First-principles data

When Zn$_4$Cd$_2$S$_3$Te$_3$ (space group Cm, no. 8) is calculated with Stillinger-Weber (force field), the bulk modulus B is 71 GPa.
We ran LDA on AgCuS (space group Cmcm) (remark: doubtful: it relaxed to a cell whose proportions differ from the given one's by over 8%) and found that its bulk modulus B is 57 GPa.
We ran MACE-MPA-0 (machine-learned potential) on Al$_3$YO$_6$ (space group C2/m, no. 12) and found that its bulk modulus B is 138 GPa.
When SnZn$_2$Li$_6$Pd$_6$Ge (space group Fmm2, no. 42) is calculated with PET-OMat-S (machine-learned potential), the bulk modulus B is 83 GPa.
We ran PBE+D3(BJ) on 2H-zinc monoselenide and found that its bulk modulus B is 63 GPa. In the lab, ZnSe (zincblende, F-43m) shows a bulk modulus of 62 GPa (ultrasonic).
When GeTiO3 (space group Pm-3m) is calculated with SevenNet-l3i5 (machine-learned potential), the bulk modulus B is 200 GPa.
When MgBaTe$_4$ (space group P2$_1$/c, no. 14) is calculated with PBE, the bulk modulus B is 28 GPa.
We ran LDA on iridium (Ir) and found that its bulk modulus B is 407 GPa. Experimentally, Ir (Fm-3m) has a bulk modulus of 355 GPa (fcc).
We ran MACE-MPA-0+D3(BJ) (machine-learned potential) on Li$_3$SbTe$_4$ (space group P$\bar{4}$3m, no. 215) and found that its bulk modulus B is 4 GPa.
We ran MACE-MPA-0 (machine-learned potential) on KLaZrO4 (space group P4/nmm) and found that its bulk modulus B is 88 GPa.
We ran r2SCAN on Al4PSb3 (space group Pmm2) and found that its bulk modulus B is 62 GPa.
We ran PET-OMat-S (machine-learned potential) on Mo$_3$Ti (space group Fm$\bar{3}$m, no. 225) and found that its bulk modulus B is 214 GPa.
When Co (space group Fm-3m) is calculated with optB86b-vdW, the bulk modulus B is 225 GPa. Experiment gives it a bulk modulus of 182 GPa (300 K).
We ran PET-MAD-S 1.6 (machine-learned potential) on Pt$_2$AlAgF$_{12}$ (space group P$\bar{1}$, no. 2) and found that its bulk modulus B is 29 GPa.
We ran SevenNet-l3i5+D3(BJ) (machine-learned potential) on Na2Sr2CS (space group P-6) and found that its bulk modulus B is 46 GPa.
When gray tin (elemental tin) is calculated with rVV10, the bulk modulus B is 35 GPa. When Sn (Fd-3m) is measured, the bulk modulus is 43 GPa (diamond cubic (alpha)).